{"compound": "BaCaSi4", "space_group": "P2/m", "system": "rubidium-for-barium substitution, on 1 of 4 sublattice sites", "method": "vdW-DF", "density of states within about 0.4 eV of the Fermi level [states/eV per atom]": 0.196}
{"compound": "LaNiSi", "space_group": "I41md", "system": "(100) surface, t_film = 4.2 Å", "method": "PET-OMat-S (machine-learned potential)", "surface energy [J/m2]": 1.12}
{"compound": "KLaO2", "space_group": "R-3m", "system": "neutral lanthanum interstitial, 28-atom supercell", "method": "DFT-PBEsol", "net spin moment of the cell [μB]": 1, "largest spin moment on one atom [μB]": 0.197}
{"compound": "TaPbSe2", "space_group": "P-6m2", "system": "arsenic-for-lead substitution, 25% As doping", "method": "DFT-PBE", "density of states within about 0.4 eV of the Fermi level [states/eV per atom]": 0.335}
{"compound": "wurtzite SiC", "system": "(11-20) surface, H-passivated thin film, t = 4.6 Å", "method": "HSE06@PBE", "theoretical band gap [eV]": 4.72, "lab value": "bulk SiC (2H, P63mc): band gap 3.33 eV (indirect)"}
{"compound": "TiC", "space_group": "P63/mmc", "system": "(0001) surface, t_film = 17.2 Å", "method": "DFT-PBE", "mean distance to the nearest neighbour [Å]": 2.083, "distance between the film's outermost nuclei [Å]": 14.96, "shortest distance between two atoms [Å]": 2.069}
{"compound": "Pt4Pd2Si3", "space_group": "Amm2", "method": "DFT-PBE", "formation energy [eV/atom]": -0.63}
{"compound": "rocksalt CdS", "space_group": "Fm-3m", "system": "(001) surface, t_film = 8.1 Å", "method": "DFT-PBE", "remark": "doubtful: it includes the strain energy of another functional's geometry", "surface energy [J/m2]": 0.24}
{"compound": "Y2Ga2AlInN6", "space_group": "P1", "method": "MACE-MPA-0+D3(BJ) (machine-learned potential)", "formation energy [eV/atom]": -1.00}
{"compound": "ScInN2", "space_group": "R-3m", "system": "germanium-for-nitrogen substitution, +1.2% biaxial strain in the (0001) plane (cubic {111}), 1 in 14 substituted", "method": "DFT-PBE", "remark": "doubtful: it includes the strain energy of another functional's geometry", "substitution energy [eV]": 5.61}
{"compound": "LaCeO2Te", "space_group": "I4mm", "method": "PBE+U", "largest spin moment on one atom [μB]": 0.975}
{"compound": "Ag2HfWS6", "space_group": "R3", "system": "neutral hafnium-on-silver antisite defect (6-fold site), 30-atom supercell, elemental reference states", "method": "SevenNet-l3i5 (machine-learned potential)", "formation energy [eV]": -5.01}
{"compound": "LaNi2SnSi", "space_group": "I4mm", "system": "arsenic-for-silicon substitution, on 1 of 5 sublattice sites", "method": "r2SCAN+rVV10", "density of states within about 0.4 eV of the Fermi level [states/eV per atom]": 0.659}
{"compound": "GaCo", "system": "(110) slab, roughly 12 angstroms thick", "method": "revPBE", "density of states within about 0.2 eV of the Fermi level [states/eV per atom]": 0.606}
{"compound": "CsCl-type AlCo", "method": "PBE+rVV10L", "Drude plasma energy (mean over directions) [eV]": 4.019, "resistivity times mean free path, ρλ (mean over directions) [10⁻¹⁶ Ω m²]": 17.01}
{"compound": "Al3P2As", "space_group": "Imm2", "method": "DFT (LDA)", "volume [Å³/atom]": 20.9}
{"compound": "WMo", "space_group": "Cmmm", "system": "(100) surface, t_film = 7.9 Å", "method": "DFT-PBEsol", "work function [eV]": 4.16}
{"compound": "strontiofluorite (SrF2)", "method": "LAK", "remark": "doubtful: it includes the strain energy of another functional's geometry", "formation energy [eV/atom]": -4.34, "lab value": "formation enthalpy -1218 kJ/mol (powder, 298 K, precipitation calorimetry)"}
{"compound": "PtNiSi2", "space_group": "Pmc21", "system": "(010) surface, t_film = 5.9 Å", "method": "optB88-vdW", "remark": "doubtful: it includes the strain energy of another functional's geometry", "surface energy [J/m2]": 2.16}
{"compound": "orthorhombic MnCoSi", "space_group": "Pnma", "system": "(010) surface, t_film = 5.4 Å", "method": "DFT-PBEsol", "net magnetic moment [μB/atom]": 1.27}
{"compound": "Zr2Ti2NbN5", "space_group": "Immm", "system": "(010) surface, 4.4 Å film", "method": "DFT-r2SCAN", "work function [eV]": 2.61}
{"compound": "β-Si3N4", "system": "(0001) surface, t_film = 7.3 Å", "method": "DFT-PBEsol", "ionization energy [eV]": 5.83}
{"compound": "SnZrTeSSe2", "system": "free-standing 2D crystal", "method": "optB88-vdW", "density of states within about 0.4 eV of the Fermi level [states/eV per atom]": 0.190}
{"compound": "Ti4C3N", "space_group": "R-3m", "system": "S substituting for N, 1 in 4", "method": "DFT-PBE", "density of states within about 0.4 eV of the Fermi level [states/eV per atom]": 0.236}